At the DFT-PBEsol level, beta-LaSc3B4O12 shows a formation energy of -3.1 eV atom⁻¹. At the r²SCAN+rVV10 level, 1T-PtS2 shows a mean atomic volume of 19 Å³ per atom. As measured, it has a volume of 18.26 Å³/atom (diffraction). According to PBEsol0, zinc-blende AlAs [F-43m] (+1.5% biaxial strain in the (001) plane) has a calculated min. direct gap of 2.951 eV. In experiments on unstrained AlAs (zincblende, F-43m), the smallest direct gap is 3.14 eV (300 K, transmission). At the PET-OMat-S (machine-learned potential) level, Pb2Cd2SnTe5 [R3m] (ε_biax = -0.75% in the (0001) plane) shows a mean atomic volume of 32 Å³ per atom. At the revPBE level, RhCuAl2 [P2/m] (lattice fixed to that of NiCuAl2) shows a density of states within about 0.2 eV of the Fermi energy of 0.327 states/eV per atom and an average band velocity magnitude at EF of 7.145 10⁵ m/s. At the PET-OMAD-S (machine-learned potential) level, InLiH2F2 [R3m] (at a pressure of 8 GPa) shows a mean atomic volume of 10 Å³ per atom. At the DFT-PBEsol level, CoNi3Si8 [Pmmm] shows a density of states within about 0.4 eV of the Fermi energy of 0.214 states/eV per atom. At the PBEsol+U level, SbVO4 [I-4m2] (remark: not the ground state) shows a maximum local spin moment of 1.845 μ_B. According to DFT-HSE06, InGaAsP [Pmm2] has a calculated E_gap of 0.9 eV. According to rev-vdW-DF2, BP [Fmm2] has a mean atomic volume of 16 Å³ per atom. In the lab, BP (F-43m) shows a volume of 11.77 Å³/atom (diffraction). According to PBE+D3(BJ), V2SSe3 [P3m1] has a net magnetic moment μ of 0.3 Bohr magnetons per atom. At the rigid-ion Morse (force field) level, Zn2TiSnO6 [R3] (+1% [0001] uniaxial strain) shows a mean atomic volume of 11 Å³ per atom.